MoB2 [R-3m], spin-orbit: if heavy / r²SCAN / electrical resistivity due to phonon scattering at 300 K in the direction of highest conductivity (r²SCAN plus any spin-orbit coupling correction) 5.79 micro-ohm cm / r2SCAN electrical resistivity anisotropy ratio (max/min, including any SOC correction) 2.78 / ρph(77 K) from Ziman's formula (r2SCAN, with any SOC correction) 0.70 micro-ohm cm / temperature coefficient of the phonon-limited resistivity at 300 K (r2SCAN, with any spin-orbit correction) 0.496 % per K / electron mean free time in the Drude model at 300 K 34.0 fs / intraband plasma energy at the r2SCAN level 3.77 eV
CsTe2O6 [R-3m] / r²SCAN / optical permittivity ε_opt 5.84 / lowest Γ-point optical vibrational wavenumber 57 1/cm / maximum zone-center phonon frequency with LO-TO splitting 746 1/cm
aluminum antimonate [P2/c, #13] / HSE06 / net spin moment 0.00 Bohr magnetons per atom
Re7Ir [P-3m1] / r²SCAN / absorption length at 30.4 nm (TDDFT) 33.1 nm / absorption length at 58.4 nm (TDDFT) 3.9 nm / TDDFT reflectance at 30.4 nm 0.37 % / TDDFT reflectance at 58.4 nm 48.4 %
Rb2SnTe4 [Pnma], (101) surface / r²SCAN+rVV10 / IP 4.31 eV
MgAlNOF6 [Ima2] / HSE06 / calculated direct gap Eg^dir 4.43 eV
HfI2 [P63/mmc, #194] / r²SCAN+D4 / bulk modulus B0 28 GPa
Ti2BiKO6 [I4mm, #107], temperature: 300, bands: hse06, carriers: holes, doping: 19 / r²SCAN's bands fitted to HSE06's (with spin-orbit coupling) / HSE06+SOC band gap of the bands used 3.72 eV
Os7Cr2C [P-6m2, #187] / r²SCAN / bulk modulus B0 345 GPa
Sr5Ge2N6 [C2/m, #12] / r²SCAN / shear modulus μ 36 GPa / elastic modulus (E) 92 GPa
MnF2 [Pa-3] / HSE06 / calculated band gap 4.66 eV; vs lab value: MnF2 (rutile, P42/mnm): band gap 9.0 eV
ordered Sr2AlTa0.25Nb0.75O6 [Pm-3m, #221] / Meep, on r²SCAN with the gap of HSE06 / extinction ratio of the wire-grid polariser at a wavelength of 193 nm 36.1 dB / transmission of the wire grid at 193 nm 28 %
Tb2ScNi6Al9 [P6/mmm] / r²SCAN / volume 15.4 Å3/atom
TiFe2MnO6 [R3, #146], gap: HSE06, wavelength: 589, thickness: 30 / r²SCAN+U with independent particles and HSE06's gap / polarization-dependent absorption edge shift 0.00 eV / linear absorption coefficient at a wavelength of 589 nm 0.00 per μm / photovoltaic efficiency limit for an absorber thickness of 30 nm 12.1 % / ε∞ (IPA) 6.12
La4As3 [I4/mmm, #139], (1 1 0) surface plane / r²SCAN+rVV10 / surface formation energy 0.84 J/m^2
Pt2NiZnO6 [Cmmm, #65] / r²SCAN+U / four-phonon scattering fraction for heat-carrying modes at 300 K from the Boltzmann transport equation with r2SCAN+U 13.4 % / r2SCAN+U isotope effect P = κ_pure/κ_nat − 1 on the lattice thermal conductivity at 300 K 1.9 %
Bi2SnSb2 [P-3m1, #164], (01-15) surface plane / r²SCAN / work function Φ 4.23 eV
LiLu2AgMg8S12 [Pm] / r²SCAN / volume 19.1 Å3/atom
AlAgMg [Cmcm, #63] / r²SCAN / E_f -0.15 eV atom⁻¹
molybdenum mononitride [Cmc21, #36] / r²SCAN / volume 10.1 Å3/atom; vs lab value: MoN (P63mc): volume 10.01 Å³/atom (diffraction)
Ti2PbBaO6 [I4mm, #107] / r²SCAN / crystallographic density Dx 6.83 g/cm3 / energy above the convex hull of competing phases 4 meV atom⁻¹ / cohesive energy Ec 6.08 eV atom⁻¹
manganese selenate [Cmcm, #63] / HSE06 / site magnetic moment (max.) 4.22 Bohr magnetons / μ_0M_s 0.00 T / FM stabilisation energy against the most favourable competing order -10 meV per magnetic atom; vs lab value: ordered moment 4.76 μB (α, NiSO4 type, for Mn, 5 K, neutron diffraction)
GaCu2Mg [P63/mmc, #194] / r²SCAN / crystallographic density Dx 6.26 g/cm3 / energy above the convex hull of competing phases 29 meV atom⁻¹ / cohesive energy Ec 3.27 eV atom⁻¹ / DOS(EF) 0.24 per eV per atom
BeNi3Si4 [R-3m, #166], (10-11) surface plane, no spin / r²SCAN / work function Φ 4.76 eV